Computed values

| formula | space group | case | theory | result | expt. |
|---|---|---|---|---|---|
| AgGaSe<sub>2</sub>O<sub>8</sub> | C2/m, no. 12 | +3.6% uniaxial strain parallel to [001] | HSE | cell parameter a 8.307 Å; cell parameter along the b axis 5.381 Å; c-axis length 7.870 Å; density 4.381 g/cc; average nearest-neighbour interatomic distance 1.714 Å; shortest Ga–neighbor distance in the first coordination shell 1.935 Å | - |
| RhCo<sub>3</sub> | P-6m2, no. 187 | -1% uniaxial strain parallel to [0001] | GGA-PBEsol | cell parameter a 2.559 Å; c-axis length 7.991 Å; density 10.25 g/cc; average nearest-neighbour interatomic distance 2.450 Å; shortest Rh–neighbor distance in the first coordination shell 2.556 Å; maximum first-shell Rh–neighbour separation r<sub>max</sub> 2.559 Å | - |
| MoW<sub>3</sub>NiSi<sub>7</sub> | Pmm2, no. 25 | - | GGA-PBEsol | cell parameter a 3.239 Å; cell parameter along the b axis 8.414 Å; c-axis length 6.599 Å; density 8.335 g/cc; average nearest-neighbour interatomic distance 2.446 Å | - |
| Ga2PAs | Cm | +1% biaxial strain in the (010) plane | r²SCAN | cell parameter a 13.16 Å; cell parameter along the b axis 3.911 Å; c-axis length 6.875 Å; density 4.677 g/cc; average nearest-neighbour interatomic distance 2.397 Å; shortest As–neighbor distance in the first coordination shell 2.441 Å | - |
| VWCN | P3m1, no. 156 | -0.8% uniaxial strain parallel to [1-100] | r²SCAN | cell parameter a 2.930 Å; c-axis length 10.34 Å; density 11.22 g/cc; average nearest-neighbour interatomic distance 2.084 Å; shortest V–neighbor distance in the first coordination shell 2.011 Å; maximum first-shell V–neighbour separation r<sub>max</sub> 2.174 Å | - |
| Ce<sub>2</sub>PdIn<sub>8</sub> | P4/mmm, no. 123 | external pressure of 1 GPa | GGA-PBEsol | cell parameter a 4.632 Å; c-axis length 11.97 Å; density 8.440 g/cc; average nearest-neighbour interatomic distance 3.007 Å; shortest Ce–neighbor distance in the first coordination shell 3.196 Å; maximum first-shell Ce–neighbour separation r<sub>max</sub> 3.700 Å | Ce2PdIn8 (tetragonal Ho2CoGa8 type, P4/mmm) at ambient pressure: a = 4.688, c = 12.203 Å (single crystal, single-crystal X-ray diffraction) |
| ordered Cd<sub>0.5</sub>Zn<sub>0.5</sub>Se<sub>0.875</sub>Te<sub>0.125</sub> | P3m1, no. 156 | - | r²SCAN | cell parameter a 4.189 Å; c-axis length 27.85 Å; density 5.458 g/cc; average nearest-neighbour interatomic distance 2.536 Å | - |
| FeNiF<sub>6</sub> | R-3, no. 148 | external pressure of 8 GPa | r²SCAN | cell parameter a 4.633 Å; c-axis length 13.08 Å; density 4.681 g/cc; average nearest-neighbour interatomic distance 1.873 Å; shortest Ni–neighbor distance in the first coordination shell 1.875 Å; maximum first-shell Ni–neighbour separation r<sub>max</sub> 1.875 Å | - |
| ordered Ta<sub>1.5</sub>Nb<sub>1.5</sub>In | I4mm, no. 107 | - | r²SCAN | cell parameter a 4.850 Å; c-axis length 12.77 Å; density 11.62 g/cc; average nearest-neighbour interatomic distance 2.870 Å | - |
| Zr<sub>2</sub>ScRh<sub>3</sub> | Immm, no. 71 | - | r²SCAN | cell parameter a 3.250 Å; cell parameter along the b axis 4.388 Å; c-axis length 14.82 Å; density 8.427 g/cc; average nearest-neighbour interatomic distance 2.703 Å | - |
| Si<sub>7</sub>C | Pm, no. 6 | under biaxial strain of +1% in the (100) plane | r²SCAN | cell parameter a 6.019 Å; cell parameter along the b axis 3.658 Å; c-axis length 6.396 Å; density 2.460 g/cc; average nearest-neighbour interatomic distance 2.146 Å; shortest Si–neighbor distance in the first coordination shell 1.947 Å | - |
| MoPt<sub>2</sub> | Immm, no. 71 | under biaxial strain of +1% in the (010) plane | r²SCAN | cell parameter a 2.784 Å; cell parameter along the b axis 3.917 Å; c-axis length 8.390 Å; density 17.64 g/cc; average nearest-neighbour interatomic distance 2.743 Å; shortest Mo–neighbor distance in the first coordination shell 2.764 Å | MoPt2 (Immm): a = 2.748, b = 3.915, c = 8.238 Å (diffraction, on the paper's own axes) |